Within r2SCAN, orthorhombic FeSi₂ (-3% equibiaxial strain in (100)) is found to have a m_h* (harmonic average over directions) of 0.888 m0, a strain energy per atom of 36.24 meV/atom and a mean in-plane stress (negative in compression) of -16.67 GPa. In experiments on unstrained FeSi2 (Cmce), the hole mass is 0.9 m_e (multi-band fit to Udono's measured conductivity).

FrRb2Ag3Sb2 in R-3m was studied in PBEsol, where its m_h* (harmonic average over directions) equals 0.569 m0, its Hill-averaged shear modulus G_H equals 10.17 GPa, its Hill-averaged Young's modulus equals 26.08 GPa, its second-order elastic constant C11 equals 32.56 GPa and its second-order elastic constant C12 equals 12.22 GPa.

Zr₃Ni₄Sb₂As₂ in I4̄2m, #121 was studied in r2SCAN, where its m_h* (harmonic average over directions) equals 1.498 m0.

Within LDA, 2H-WTe₂ (under 3 GPa pressure) is found to have a m_h* (harmonic average over directions) of 1.235 m0 and a median optical transition energy E_med of 3.305 eV.

C₇H₇ClO₄ in P1̄, #2 was studied in mBJ (remark: doubtful), where its m_h* (harmonic average over directions) equals 4.707 m0.

Within r2SCAN, Cd₃Be₃SSe₅ in Cm, #8 is found to have a m_h* (harmonic average over directions) of 0.482 m0.

C₂H₄As₄ in Cc, #9 was studied in PBEsol+D3 (remark: doubtful), where its m_h* (harmonic average over directions) equals 1.417 m0.

Rb₂LiI₃Br₆ in C2/m, #12 was studied in PBEsol+D3(BJ) (remark: doubtful: it relaxed to a cell whose proportions differ from the given one's by over 8%), where its m_h* (harmonic average over directions) equals 1.068 m0.